K2CdSiTe4 [I-42m]; HSE06; computed energy band gap: 1.8 eV
cubic Mg3Ga [Pm-3m]; HSE06; mean atomic volume: 21 Å^3/atom
tetragonal CaLaRu2Sn2 [P4mm]; HSE12s; computed energy band gap: 0.0 eV
Ba2CdIn2O6 [C2/m]; MACE-MPA-0 (machine-learned potential); mean atomic volume: 19 Å^3/atom
orthorhombic Rb2PdF3Br [Amm2]; r2SCAN; computed smallest valence-to-conduction band gap at the same k-point: 1.684 eV
tetragonal MnFe2ZnN [P4/mmm], +2% biaxial strain in the (110) plane; rMS-RPBEl; magnetization M: 1.6 μB per atom
tetragonal ordered In2CS0.5Se0.5 [I-4]; r2SCAN (remark: without LO-TO splitting); ω_max(Γ): 619 cm^-1
orthorhombic ordered PtCd0.5Zn0.5 [Pmmm], on the lattice of Pt2AgZn; HSEsol+SOC; computed energy band gap: 0.0 eV
Mg2SiGeO6 [C2/m]; rigid-ion Morse (force field); transverse acoustic velocity vT in polycrystalline form: 4.000 km/s; Debye temperature from elastic constants: 641.8 K
cubic ordered Cd0.75Hg0.25S [P-43m]; PET-MAD-S 1.6 (machine-learned potential); lowest optical-branch frequency at the BZ center (negative for an imaginary mode): 29.27 cm^-1; lattice thermal conductivity (κxx + κyy + κzz)/3 at room temperature: 1.951 W/(m K); lattice thermal conductivity (κxx + κyy + κzz)/3 at room temperature with one isotope per element: 1.984 W/(m K)
L12 Ti3Al [Pm-3m]; PBEsol; longitudinal wave speed cL in a polycrystal: 6.979 km/s; transverse acoustic velocity vT in polycrystalline form: 4.018 km/s; Debye temperature from elastic constants: 527.0 K; vs measured: Ti3Al (P63/mmc): Debye temperature = 495 K (polycrystal, calorimetric, specific heat)
AlB2-type MnB2 [P6/mmm], +1.12% shear strain between [0001] and [11-20]; r2SCAN; mean distance to the closest neighbouring atom: 1.920 Å; shortest bond length from Mn to its first coordination sphere: 2.289 Å; longest Mn–neighbour distance in the first coordination sphere: 2.311 Å